When C18H10Se4 (P-1, No. 2) is calculated with rVV10, the volume per atom is 12 Å³ per atom.
When Al2Ru (I4/mmm, No. 139) (-2% uniaxial strain parallel to [110]) is calculated with AM05, the volume per atom is 13 Å³ per atom.
When Cu2Fe4ScTi5 (I4/mmm, No. 139) is calculated with PBEsol, the volume per atom is 13 Å³ per atom.
When In3Ni4Y2 (P-3m1, No. 164) is calculated with r2SCAN, the volume per atom is 18 Å³ per atom.
When lanthanum iron oxide (Imma, No. 74) (biaxially strained by +1.6% in the (001) plane) is calculated with r2SCAN, the volume per atom is 12 Å³ per atom. In experiments on unstrained LaFeO3 (Pnma), the volume is 12.14 Å³/atom (275 K, diffraction).
We ran HSE12s on Co3Mo2Si Laves phase and found that its volume per atom is 12 Å³ per atom.
When Rh7Li (Fm-3m) is calculated with HSE12s, the volume per atom is 13 Å³ per atom.
When Sc2CoAs (Amm2) (+1.2% biaxial strain in the (010) plane) is calculated with r2SCAN, the volume per atom is 18 Å³ per atom.
We ran B1WC on Al2BaO6Pb (R-3, No. 148) and found that its volume per atom is 15 Å³ per atom.
We ran GFN1-xTB (tight binding) on Pb5SSe2Te2 (Imm2, No. 44) (+1.5% uniaxial strain parallel to [010]) and found that its volume per atom is 28 Å³ per atom.
We ran r2SCAN on Cu7Ni3 (C2/m, No. 12) and found that its volume per atom is 11 Å³ per atom.
We ran HSE06 on HfPd8 (I4/mmm, No. 139) (+3% uniaxial strain parallel to [001]) and found that its volume per atom is 15 Å³ per atom.